Computed values

## cubic VZn6 (Fm-3m, No. 225)
r2SCAN+rVV10 results
density: 6.86 g/cm³
energy above competing phases: 58 meV/atom
cohesive energy: 2.15 eV/atom
states at Fermi level: 0.45 per eV per atom

## double perovskite Sr2CrSbO6 (I4/m, No. 87)
r2SCAN+U results
density: 6.03 g/cm³
energy above competing phases: -35 meV/atom

## cubic Cs2MnF6 (Fm-3m, No. 225)
r2SCAN+U results
bulk modulus: 19 GPa

## orthorhombic CaMg7Cd24Te32 (Fmm2, No. 42)
HSEsol results
net magnetic moment: 0.00 μB per atom

## hexagonal ThCoSn (P-62m, No. 189)
r2SCAN meta-GGA results
density: 10.80 g/cm³
energy above competing phases: -3 meV/atom
cohesive energy: 5.08 eV/atom
states at Fermi level: 0.27 per eV per atom

## orthorhombic Mg2CdS3 (Cmc2_1, No. 36)
HSE06 hybrid DFT results
calculated least direct gap: 3.74 eV
calculated band gap with spin-orbit coupling: 3.72 eV

## Ca2FeMoO6 (P21/c)
r2SCAN+U results
volume: 11.5 Å³ per atom
measured: volume = 11.52 Å³/atom (diffraction)

## orthorhombic CaSn2O3 (Pnma, No. 62), point defect Na_Sn
the study of a defect in DD-RSH-CAM (with r2SCAN+rVV10's lattice and size correction) results
defect's donor level by DD-RSH-CAM, below the conduction-band bottom: 2.19 eV
defect's acceptor level by DD-RSH-CAM, above the valence-band top: 0.81 eV
defect's deepest level by DD-RSH-CAM, from the nearer band edge: 0.81 eV